DFT results

formula  space group  case  functional  remark  calculated band gap E$_g$ [eV]  measured
orthorhombic In$_2$AlP$_2$As (100)  Imm2  film 6.2 angstroms in thickness  DFT (r2SCAN)  -  0.94  -
trigonal ordered Mg$_{0.5}$Zn$_{0.5}$S$_{0.75}$Se$_{0.25}$  P3m1  -  optB88-vdW  -  2.05  -
zinc-blende SnC  F-43m  -  hybrid DFT (HSE06)  -  1.63  -
YPO4  -  (100) film, about 10 Å thick, with Se for the outermost O  PBE0@PBE  -  3.73  -
monoclinic ordered Hf$_{0.5}$Zr$_{0.5}$S$_2$  P2/m  freestanding sheet, N = 2 layers  HSE06@PBE  -  1.96  -
cubic ordered Mg$_{0.75}$Zn$_{0.25}$O  Pm-3m  -  hybrid DFT (HSE06)  -  4.14  -
Ga3AlP4  Cm  -  HSE06@PBE  -  2.28  -
rhombohedral ordered InSe$_{0.5}$S$_{0.5}$  R3m  freestanding sheet, N = 3 layers  PBEsol+D3(BJ)  -  0.80  -
rhombohedral FePTe$_3$  R-3  -  rev-vdW-DF2  -  0.00  -
CdAsP  I212121  -  HSE06@PBE  -  1.04  -
cubic LiF (110)  Fm-3m  film 21.3 angstroms in thickness  HSE06@PBE  -  8.06  bulk LiF (Fm-3m): band gap 13.6 eV (direct)
rutile GeO$_2$ (110)  -  film 9.4 angstroms in thickness  HSE06@PBE  -  2.90  bulk GeO2 (rutile, P42/mnm): band gap 4.68 eV (10 K, optical absorption)
hexagonal Ce$_2$NiSi$_3$ (11-20)  P-6m2  film 6.0 angstroms in thickness  DFT-PBEsol  -  0.00  -
orthorhombic Na$_9$SbP$_2$  Immm  -  DFT-PBEsol  -  0.55  -
SC16 GaAs  Pa-3  -  SCAN  -  0.00  GaAs (phase not stated): band gap 1.4 eV (cesiated surface)
rhombohedral ordered InP$_{0.5}$As$_{0.5}$ (11-20)  R-3m  film 5.9 angstroms in thickness  DFT-PBEsol  -  0.00  -
zinc-blende FeN  F-43m  (110) surface, 7.5 Å film  revPBE  doubtful  0.00  -
B3 AlAs  -  -  HSE06@PBE  -  2.09  band gap 2.1 eV (zinc blende, photoresponse of surface barrier contact)
rhombohedral K$_4$HgP$_2$  R-3m  -  HSE06@PBE  -  1.65  -
TlGaAlP3  Imm2  (010) surface, 8.0 Å film  HSE06@PBE  -  1.80  -
tetragonal Hf$_2$TiC$_3$ (110)  I4/mmm  film 9.0 angstroms in thickness  DFT (r2SCAN)  -  0.00  -
HfTiO4  I-4m2  (100) surface, 3.9 Å film  HSEsol  -  5.35  HfTiO4 (orthorhombic, Pbcn): optical gap 3.42 eV (nanostructure, nanocrystalline sputtered film, allowed indirect transition, optical transmission)
orthorhombic Se  Cmmm  -  r2SCAN+rVV10  -  0.00  Se (hexagonal, P3121): band gap 1.77 eV
trigonal ordered In$_{0.5}$Ga$_{0.5}$AlO$_3$ (10-10)  P-3m1  film 11.0 angstroms in thickness  HSE06@PBE  -  3.28  -